First-principles data

| Formula | Symmetry | Case | lab value | Functional | Remark | Result |
|---|---|---|---|---|---|---|
| NbTi4N5 | C2/m, no. 12 | - | - | SevenNet-l3i5 (machine-learned potential) | - | lowest q = 0 optical phonon frequency ν_opt (minus sign if imaginary) 131.2 1/cm |
| kappa-Al2O3 | - | +2% isotropic strain within the (001) plane | Al2O3 (Pna21): a = 4.834, b = 8.31, c = 8.935 Å (diffraction, on the paper's own axes); unstrained Al2O3 (κ, Pna21): density 3.72 g/cm³ | DFT-r2SCAN | - | a-axis length 4.933 Å; b 8.478 Å; c-axis lattice parameter 8.817 Å; density ρ 3.673 g/cm³; average nearest-neighbor distance 1.810 Å; min. O–1NN distance 1.756 Å |
| Mo5Si3 | P63/mcm | - | Mo5Si3 (I4/mcm): volume 14.17 Å³/atom (diffraction) | MACE-MPA-0 (machine-learned potential) | - | mean atomic volume 14.5 Å^3/atom |
| SnGeSi4 | Imm2, no. 44 | -1.5% isotropic strain within the (001) plane | - | DFT-PBEsol | - | a-axis length 3.932 Å; b 3.938 Å; c-axis lattice parameter 17.19 Å; density ρ 3.789 g/cm³; average nearest-neighbor distance 2.405 Å; min. Sn–1NN distance 2.535 Å |
| Bi2AsSe3 | P3m1 | - | - | PBE+D3(BJ) | - | formation enthalpy -0.26 eV/atom |
| ordered Si0.25Ge0.75 | P-4m2, no. 115 | - | - | PET-OMat-S (machine-learned potential) | - | mean atomic volume 22.9 Å^3/atom |
| WPCl | - | sheet, +4% biaxial strain in its plane | - | rSCAN | doubtful | E_vac − E_CBM 5.68 eV |
| InKClBr | Amm2, no. 38 | - | - | rev-vdW-DF2 | - | electron effective mass m* 0.37 mₑ |
| ZrHf2C3 | Cmcm, no. 63 | -2.4% isotropic strain within the (001) plane | - | DFT-PBE | - | calculated band gap 0.00 eV |
| SnGe2SeTe2 | P3m1, no. 156 | - | - | rev-vdW-DF2 | - | mean atomic volume 27.6 Å^3/atom |
| Ga2Al3NP4 | Cm | -0.5% biaxial strain in the (100) plane | - | PET-OMAD-S (machine-learned potential) | - | strain energy E_s 0.553 meV/atom; average in-plane stress (σ_xx + σ_yy)/2 (tensile > 0) -0.951 GPa |
| Hg2BiCl | R3m | - | - | PET-OMat-S (machine-learned potential) | without LO-TO splitting | ω_max(Γ) 122 1/cm |
| AgCoFeCr | F-43m, no. 216 | - | - | PET-OMat-S (machine-learned potential) | without LO-TO splitting | ω_max(Γ) 219 1/cm |
| TiMoTe4 | P4/mmm, no. 123 | - | - | vdW-DF-cx | - | electronic density of states near the Fermi level (within about 0.2 eV) 1.172 states/eV per atom; near-E_F spin polarization -1.39 %; maximum spin magnetic moment on a single atom 1.207 μ_B |
| Gd2Au2GaP | P-6m2 | - | - | DFT-r2SCAN | - | N(E_F) 0.543 states/eV per atom; maximum spin magnetic moment on a single atom 7.116 μ_B |
| Al2GaSb3 | I-4m2, no. 119 | - | - | DFT-PBEsol | doubtful | elastic stiffness constant C33 80.34 GPa |